DFT results

DFT-r2SCAN run on orthorhombic WPt₂ (Immm) finished: a = 2.771 Å, b lattice parameter = 3.958 Å, cell length c = 8.298 Å, crystal density = 20.95 g/cm³, average nearest-neighbour interatomic distance = 2.729 Å, minimum interatomic distance = 2.708 Å
DFT-HSE06 run on hexagonal lanthanum oxide finished: a = 3.919 Å, cell length c = 6.139 Å [measured: a = 3.939, c = 6.128 Å (A-type)]
DFT-r2SCAN run on kesterite copper zinc germanium sulfide (I4̄) finished: a = 5.307 Å, cell length c = 10.53 Å [measured: a = 5.342, c = 10.51 Å (X-ray diffraction)]
DFT-r2SCAN run on tetragonal Ti₃Ru (P4/mmm) finished: a = 3.064 Å, cell length c = 6.724 Å, crystal density = 6.437 g/cm³, average nearest-neighbour interatomic distance = 2.694 Å, minimum interatomic distance = 2.642 Å
DFT-r2SCAN run on rhombohedral MgTe (magnesium telluride) (R3m) finished: a = 4.576 Å, cell length c = 33.56 Å
DFT-r2SCAN run on monoclinic MgSn₄Se₅ (C2/m), point defect As(Se) (site 2 of 3), 1/15 substitution finished: a = 7.200 Å, b lattice parameter = 4.157 Å
DFT-r2SCAN run on Sr2Rh3Sn (R-3m), Ca substituting for Sr, 1 in 8 finished: a = 5.776 Å, cell length c = 12.71 Å, average distance from the dopant site to its 16 nearest neighbors = 3.279 Å, volume change per atom = -0.823 %
DFT-r2SCAN run on body-centered cubic molybdenum, point defect Sr(Mo), doped with 3.12% strontium finished: a = 3.171 Å, average distance from the dopant site to its 8 nearest neighbors = 2.849 Å, volume change per atom = 1.901 %
DFT-HSE06 run on tetragonal YBiV₂O₈ (I4̄m2), point defect H(O) (site 2 of 2), doped with 4.17% hydrogen finished: a = 7.237 Å, cell length c = 6.343 Å, average distance from the impurity site to its closest neighbour = 1.729 Å, volume change per atom = 0.580 %
DFT-r2SCAN run on cubic Ba₂SrCa (F4̄3m) finished: a = 9.651 Å, crystal density = 2.973 g/cm³, average nearest-neighbour interatomic distance = 4.179 Å, minimum interatomic distance = 4.179 Å
DFT-r2SCAN run on Mg3PtAl3Ge2 (P-62m), Pb substituting for Ge, 1 in 6 finished: a = 6.834 Å, cell length c = 4.005 Å, average distance from the dopant site to its 9 nearest neighbors = 2.913 Å, volume change per atom = 2.830 %
DFT-r2SCAN run on monoclinic GeSi₃ (Pm) finished: a = 6.705 Å, b lattice parameter = 3.871 Å, cell length c = 12.79 Å
DFT-r2SCAN run on rhombohedral BaLa₂Co (R3m), point defect Au(Co), 1/7 substitution finished: a = 4.210 Å, cell length c = 29.83 Å, average distance from the dopant site to its 6 nearest neighbors = 3.080 Å, volume change per atom = 2.425 %
DFT-r2SCAN run on rhombohedral Sc₈C₃Se₃O (R3̄m) finished: a = 6.890 Å, cell length c = 18.13 Å
DFT-PBEsol run on tetragonal Zr₂Si (dizirconium silicide) (I4/mcm), point defect Sr(Zr), 1/16 substitution finished: a = 6.601 Å, cell length c = 5.322 Å, average distance from the dopant site to its 15 nearest neighbors = 3.271 Å, volume change per atom = 2.511 %
DFT-r2SCAN run on monoclinic AgInSn (P2/m) finished: a = 6.857 Å, b lattice parameter = 3.080 Å, cell length c = 6.873 Å